Simulation summary

r2SCAN run on Hf4ZrN5 (space group Immm), (010) surface, 4.5 Å film finished: WF = 2.83 eV
MACE-MPA-0 (machine-learned potential) run on K2BiAsSnS6 (space group P3) finished: polycrystalline shear wave velocity = 1.649 km s⁻¹, ΘD (elastic) = 181.8 K
HSE06 run on trigonal Al1 As1 P1 Tl1 (space group P3m1, trigonal), (11-20) slab, 6.2-Å-thick slab finished: ionization potential (IP) = 5.57 eV
r2SCAN run on tetragonal Ba2 Ca1 O6 W1 (space group I4/m, tetragonal), neutral fluorine interstitial, supercell size: 30 atoms, reference: pure elements (remark: doubtful: it includes the strain energy of another functional's geometry) finished: ΔEf = -0.60 eV
r2SCAN run on TiO2 (space group P6222) finished: cell volume per atom = 19.7 Å3/atom [measured: TiO2 (P42/mnm): volume 10.38 Å³/atom (diffraction)]
PBEsol run on cubic Cr2 Fe1 S4 (space group Fd-3m, cubic), neutral chromium vacancy, 28-atom simulation cell finished: mean radial displacement of the defect's first coordination shell (positive outward) = 0.107 angstrom, maximum atomic displacement in the host lattice = 0.157 angstrom
PBEsol run on Nb2CAs MAX phase, nitrogen at the carbon position, 25% N-doped finished: N(E) within ~0.4 eV of EF = 0.389 states/eV per atom
PBE run on Al5Sb3PAs (space group P1) finished: formation energy per atom = -0.30 eV atom⁻¹
LDA run on trigonal Al1 B2 Ga1 N4 (space group P3m1, trigonal), (11-20) slab, 7.2-Å-thick slab finished: γ_surf = 1.15 J/m²
LDA run on 4H-CdI2 (space group P63mc, hexagonal), ultrathin sheet, 3-layer finished: calculated smallest valence-to-conduction band gap at the same k-point = 2.287 eV [measured: CdI2 (P63mc): smallest direct gap 3.8 eV (at an unstated temperature, by optical reflectivity, on a single crystal)]
PET-OMAD-S (machine-learned potential) run on rhombohedral C2 Ti1 Zr1 (space group R-3m, rhombohedral), (11-20) slab, 9.6-Å-thick slab finished: γ_surf = 3.44 J/m²
r²SCAN+rVV10 run on monoclinic La7 Pd1 Ru1 Te2 (space group Cm, monoclinic), neutral antisite ruthenium on the lanthanum sublattice (site 1 of 7), 33-atom simulation cell (remark: doubtful: the average over energy may be far from the value at the Fermi level itself, and can even change the other way) finished: N(E) within ~0.4 eV of EF = 0.909 states/eV per atom
PBE run on tetragonal Co1 Fe1 Pd1 (space group I4mm, tetragonal), (100) slab, 5.6-Å-thick slab finished: calculated bandgap energy = 0.00 eV
PBEsol run on rhombohedral C2 Hf1 Zr1 (space group R-3m, rhombohedral), (10-10) slab, 5.7-Å-thick slab finished: ⟨dNN⟩ = 2.132 angstrom, film thickness measured between the outermost atomic centers = 4.366 angstrom, shortest interatomic distance d_min = 2.115 angstrom
r²SCAN+D3(BJ)-ATM run on Zn4SnSiO8 (space group I-4), Li substituting for Zn, 1 in 8 (remark: doubtful: it includes the strain energy of another functional's geometry) finished: substitutional energy = 1.05 eV
PBE0@PBE run on tetragonal Ge1 O4 Sn1 (space group P-421m, tetragonal), (100) slab, 6.9-Å-thick slab finished: calculated smallest valence-to-conduction band gap at the same k-point = 4.106 eV
HSEsol run on trigonal Se7 Te1 W4 (space group P3m1, trigonal) finished: calculated max. energy gap near EF = 1.157 eV, calculated electronic gap between occupied and empty levels = 1.157 eV
PBE run on orthorhombic C1 N3 Zr4 (space group Cmmm, orthorhombic) (remark: doubtful) finished: formation energy per atom = -1.59 eV atom⁻¹
PET-OMAD-S (machine-learned potential) run on CoAlO3 (space group R-3), (0001) surface, 8.6 Å film finished: γ_surf = 1.56 J/m²
PBE+D3(BJ) run on NbMoSe4 (space group P-6m2) (remark: doubtful) finished: N(E) within ~0.4 eV of EF = 0.392 states/eV per atom
r2SCAN run on trigonal Cd1 Hg1 Te2 (space group P3m1, trigonal), (11-20) slab, 9.2-Å-thick slab finished: ionization potential (IP) = 5.45 eV
PBEsol run on rock-salt SnSe, (001) slab, 14.9-Å-thick slab finished: ionization potential (IP) = 4.06 eV [measured: SnSe (orthorhombic (GeS-type, Pnma)): ionisation energy 4.92 eV ((100) face, XPS secondary cut-off)]
PBEsol run on tetragonal In1 Rb1 S2 (space group I-42d, tetragonal), (110) slab, 5.2-Å-thick slab finished: γ_surf = 0.17 J/m²
LDA run on orthorhombic CuTe, ultrathin sheet, 2-layer finished: WF = 4.69 eV